Calculated properties

Compound, Space group, System, Method, Volume [Å³/atom], observed
GaRuLa₃, Fmmm, -, PET-OMat-S (machine-learned potential), 27, -
ZnHg₃Mg₂S₆, P3m1, -, HSE, 24, -
TiHfAlKO₆, F4̄3m, -, MACE-MPA-0 (machine-learned potential), 13, -
Al₄PdCa, Cmcm, -, GGA-PBEsol, 18, -
GaSc₅N₆, C2/m, -, PET-MAD-S 1.6 (machine-learned potential), 11, -
Al₄PdSc₅, P4/mmm, -, GGA-PBEsol, 18, -
rock-salt CdS, Fm3̄m, -, GGA-PBEsol, 20, CdS (F-43m): volume = 24.81 Å³/atom (diffraction)
ordered GaTe₀.₅Se₀.₅, P6₃mc, -, rev-vdW-DF2, 28, -
Al₄Hf₂Y, I4/mmm, -, SOGGA, 20, -
SiS, Cmc21, +2.25% uniaxial strain along [100], HSE06+D3(BJ), 22, -
AuAg₂RbS₂, C2/c, -, MACE-MPA-0 (machine-learned potential), 31, -
In₈IrCu₃, Pm3̄m, -, GGA-PBEsol, 21, -